Simulation summary

Calculations on CaB₂GeO₆ (No. 148) with r2SCAN yield a lattice constant a of 4.718 Å, a lattice constant c of 15.65 Å, a density of 3.804 g/cm³ and a mean distance to the nearest neighbour of 1.529 Å. Calculations on Ti2Ta2CoAl7 (Imm2) with PBEsol yield a lattice constant a of 3.906 Å, a lattice constant b of 3.913 Å, a lattice constant c of 23.73 Å, a density of 6.460 g/cm³, a mean distance to the nearest neighbour of 2.689 Å and a shortest distance from Co to its first shell of neighbours of 2.582 Å. With r2SCAN, we obtain for ZnNaCs₂F₆ (No. 225) (-1% biaxial strain in the (111) plane) a lattice constant a of 8.664 Å, a density of 4.783 g/cm³, a mean distance to the nearest neighbour of 2.222 Å, a shortest distance from F to its first shell of neighbours of 1.964 Å, a longest distance from F to its first shell of neighbours of 1.964 Å and a strain normal to the (111) plane of 0.732 %. In the lab, AsNS2F6 (C2/m) shows a = 9.554, b = 6.597, c = 5.302 Å (single crystal, 293 K, single-crystal X-ray diffraction, on the paper's own axes) and a density of 2.66 g/cm³ (monoclinic, single crystal, 293 K, X-ray density, X-ray diffraction). With HSE06+D3, we obtain for AsNS2F6 (C2/m) a lattice constant a of 9.513 Å, a lattice constant c of 5.251 Å, a density of 2.697 g/cm³, a mean distance to the nearest neighbour of 1.661 Å and a β of the conventional cell of 91.01 °.